Computed values

Within DFT (r2SCAN), Cu₂HfIn₂Ni₂Ti (space group P4̄m2) (P4̄m2 ordering, 33% unlike pairs) is found to have a lattice parameter a of 4.499 Å, a cell length c of 6.148 Å, a mass per unit volume of 9.347 g/cm3 and a ⟨d_NN⟩ of 2.654 Å.
antimony arsenide (space group Pmma) (Pmma ordering, 33% unlike pairs) was studied in TM (remark: doubtful: it includes the strain energy of another functional's geometry), where its energy difference ΔE with respect to the Imm2 ordered configuration equals 77.06 meV/atom.
LiLu2RuO6 (space group C2/m) was studied in DFT (r2SCAN) (remark: doubtful: it includes the strain energy of another functional's geometry), where its E_f equals -2.65 eV per atom.
Within DFT (r2SCAN), CsPZn (space group P6̄m2) (-2.4% strain applied along the [11̄00] axis) is found to have a mean atomic volume of 27.8 Å3/atom.
Within hybrid DFT (HSE06), W2Mo2Se3Te5 (space group Cm) is found to have a theoretical direct gap E_g,dir of 1.389 eV.
Within r²SCAN+D3(BJ), cubic strontium chloride is found to have an E_f of -2.91 eV per atom. In the lab, SrCl2 (Fm-3m) shows a formation enthalpy of -828.9 kJ/mol (cubic, 298 K).
Within PET-MAD-S 1.6+D3(BJ) (machine-learned potential), C₆Cl₄S₄ (space group P2₁/c) is found to have a bulk modulus B of 10 GPa.
Within DFT (PBEsol), CSi₇ (space group I4̄2m) is found to have a mean atomic volume of 17.1 Å3/atom.
mercury(II) cyanamide (space group P2₁/c) (at a pressure of 8 GPa) was studied in r²SCAN+rVV10, where its longest Hg–X distance (X = first-shell neighbor) equals 2.097 Å and its (V − V_0)/V_0 equals -15.25 %.
Within DFT (LDA), C6Al2Cl10N2S4 (space group P-1) (remark: doubtful) is found to have a CBM effective mass of 2.25 m_0.
Ge₄TaZr₅ (space group P4/m) (under biaxial strain of -1% in the (001) plane) was studied in DFT (PBEsol) (remark: doubtful: the k-mesh, or the interpolation on it, may be too coarse), where its average DOS within approximately ±0.2 eV of the Fermi level equals 0.654 states/eV per atom.
fcc lithium was studied in DFT (LDA), where its average DOS within approximately ±0.2 eV of the Fermi level equals 0.488 states/eV per atom, its average Fermi velocity equals 7.860 10⁵ m/s, its Hill shear modulus equals 7.12 GPa, its E_VRH equals 18.61 GPa, its energy relative to bcc equals -4.76 meV/atom and its Poisson's ratio (Hill) equals 0.308. In experiments on Li (Im-3m), the shear modulus is 4.24 GPa. In experiments on Li (bcc, Im-3m), the Young's modulus is 11.47 GPa (83 K) and the Poisson's ratio is 0.362 (298 K, annealed).
TaW4ZrN6 (space group P-6m2) was studied in DFT (PBEsol), where its mean atomic volume equals 10.5 Å3/atom.
Ag2Te2S (space group C2/m) (-3% uniaxial strain along [010]) was studied in DFT (PBEsol), where its average DOS within approximately ±0.2 eV of the Fermi level equals 0.409 states/eV per atom, its strain energy equals 1.109 meV/atom and its tension-positive uniaxial stress equals -0.601 GPa.
CoPt₃ (space group P4/nmm) was studied in PET-OMat-S (machine-learned potential) (remark: without LO-TO splitting), where its maximum zone-center phonon frequency (no LO-TO splitting) equals 227 cm-1.
Within PET-OMAD-S+D3(BJ) (machine-learned potential), C₇H₉NO₂S (space group P1) is found to have a mean atomic volume of 9.2 Å3/atom. As measured, it has a volume of 10.14 Å³/atom (295 K, diffraction).
C₃N₃Nb₅W (space group P3m1) (under biaxial strain of -2.25% in the (101̄0) plane) was studied in DFT (r2SCAN), where its average DOS within approximately ±0.4 eV of the Fermi level equals 0.349 states/eV per atom, its strain energy equals 25.78 meV/atom and its direction-averaged in-plane stress σ_ip (positive for tension) equals -17.08 GPa.
Ag3P11 (space group Cm) was studied in revTPSS, where its CBM effective mass equals 0.48 m_0.
Within N12, O₄PW (space group Cmcm) (at a pressure of 15 GPa) (remark: doubtful: the cells may be in different spin or electronic states, so their differences needn't come from the stated change) is found to have a bulk modulus B of 210 GPa.
Within SOGGA11-X, AgCuSSe₂Si (space group P2₁) is found to have a theoretical band-gap energy of 3.92 eV.
chromium sulfide chloride (space group P3m1) (at a pressure of 2 GPa) was studied in DFT (LDA), where its magnetic moment per atom equals 1.00 μB per atom.
Within DFT (r2SCAN), Hf₄MnRh₃ (space group P4/mmm) (+0.8% strain applied along the [110] axis) is found to have a theoretical band-gap energy of 0.00 eV.
Br₆C₄ (space group C2/m) was studied in TASK (remark: doubtful), where its CBM effective mass equals 2.67 m_0.
Within DFT (r2SCAN), Cd₂Ga₂O₅ (space group R3m) (applied [0001]–[112̄0] shear of +5.4%) is found to have a ⟨d_NN⟩ of 2.036 Å, a shortest O nearest-neighbour distance of 1.898 Å and a longest O–X distance (X = first-shell neighbor) of 2.217 Å.